crystal & space group & system & functional & remark & result & measured \\
\hline
B11 TiAg & P4/nmm & +1.6% uniaxial strain along [110] & HISS & - & calculated bandgap energy 0.00 eV & - \\
TiMnCoSn & F-43m, #216 & -1.5% biaxial strain in the (001) plane & LDA & - & calculated bandgap energy 0.00 eV & - \\
ordered PbHf$_{0.5}$Zr$_{0.5}$O$_{3}$ & P1, #1 & - & r2SCAN & - & V/N 14.5 Å³ per atom & - \\
SrCuGe$_{3}$ & I4mm, #107 & - & HSE12s & - & density of electronic states g(E) within roughly 0.2 eV on either side of the Fermi level 0.201 states/eV per atom & - \\
B$_{6}$Ge & R-3m, #166 & - & HISS & - & lowest optical-branch frequency at the BZ center (negative for an imaginary mode) 167.8 1/cm & - \\
GaSb$_{4}$As$_{5}$ & Cm, #8 & - & r2SCAN & - & ΔH$_{f}$ -0.04 eV atom⁻¹ & - \\
TiGeO$_{4}$ & F-43m, #216 & - & r2SCAN+rVV10 & doubtful: the cell and its end members may not have kept one structure & ΔE$_{mix}$ vs. Fd-3m TiO$_{2}$ and Fd-3m GeO$_{2}$ -48.03 meV per atom & - \\
K$_{2}$SnCl$_{2}$I$_{4}$ & C2/m, #12 & - & r2SCAN+D3(BJ)-ATM & - & ΔH$_{f}$ -1.39 eV atom⁻¹ & - \\
W2IrPt & Cmmm & - & r2SCAN & doubtful & mean magnitude of the group velocity on the Fermi surface 5.117 10⁵ m/s & - \\
NaAgO$_{2}$ & C2/c, #15 & - & r2SCAN+D3(BJ) & - & calculated bandgap energy 1.44 eV & - \\
La$_{2}$PdPt & Amm2, #38 & - & r2SCAN & - & ΔH$_{f}$ -1.07 eV atom⁻¹ & - \\
SiP & R-3m, #166 & at 1.5 GPa & evGW@r2SCAN & - & calculated lowest direct band-gap energy E$_{dir}$ 2.804 eV & SiP (Cmc21) at ambient pressure: band gap 1.71 eV \\
Sc2Ag3 & I4/mmm & at 7.5 GPa & PBEsol & - & density of electronic states g(E) within roughly 0.2 eV on either side of the Fermi level 0.646 states/eV per atom & - \\
ordered Ga$_{0.75}$Al$_{0.25}$Sb & Cm, #8 & - & r2SCAN & - & ρ$_{calc}$ 5.121 g/cm³; average nearest-neighbour interatomic distance 2.579 Å; a 14.50 Å; b lattice parameter 4.356 Å; unit-cell parameter c 7.540 Å; lattice parameter β (conventional cell) 100.0 ° & - \\
SrHSCl & P63mc & - & r2SCAN & doubtful: it relaxed to a cell whose proportions differ from the given one's by over 8% & V/N 26.9 Å³ per atom & - \\
ordered Cd$_{0.4}$Mg$_{0.6}$S$_{0.2}$Te$_{0.8}$ & R3m, #160 & - & PET-MAD-S 1.6+D3(BJ) (machine-learned potential) & - & B$_{0}$ 40 GPa & - \\
CoPdZn$_{2}$N & P4/mmm, #123 & - & r2SCAN & - & ρ$_{calc}$ 8.518 g/cm³; average nearest-neighbour interatomic distance 2.077 Å; a 4.141 Å; unit-cell parameter c 3.525 Å; mean distance d$_{avg}$ of the 2 nearest atoms from the Zn site 2.071 Å & - \\
Zn$_{6}$Se$_{5}$O & Pm, #6 & - & r2SCAN+D4 & doubtful: it includes the strain energy of another functional's geometry & ΔH$_{f}$ -0.88 eV atom⁻¹ & - \\
Sr$_{4}$ZrPb$_{3}$O$_{12}$ & P-1, #2 & +0.8% biaxial strain in the (010) plane & HISS & - & calculated bandgap energy 2.68 eV & - \\
ordered LiAgSe$_{0.5}$S$_{0.5}$ & Pm, #6 & - & LDA & - & calculated bandgap energy 0.64 eV & - \\
LuTiNO$_{2}$ & I2$_{1}$2$_{1}$2$_{1}$, #24 & - & r2SCAN & - & average high-frequency dielectric constant 7.131; mean long-wavelength refractive index 2.671 & - \\
Ti2Ni3 & C2/m & - & PBEsol & - & a 8.149 Å; b lattice parameter 3.604 Å; unit-cell parameter c 5.774 Å; ρ$_{calc}$ 7.323 g/cm³; average nearest-neighbour interatomic distance 2.456 Å; lattice parameter β (conventional cell) 133.4 ° & - \\
In$_{2}$GaAsSb$_{2}$ & P-4m2, #115 & - & r2SCAN & - & V/N 30.8 Å³ per atom & - \\
RbCrS2 & R3m & +2% biaxial strain in the (10-10) plane & rVV10+U & - & largest local magnetic moment (spin contribution) 3.204 μB & - \\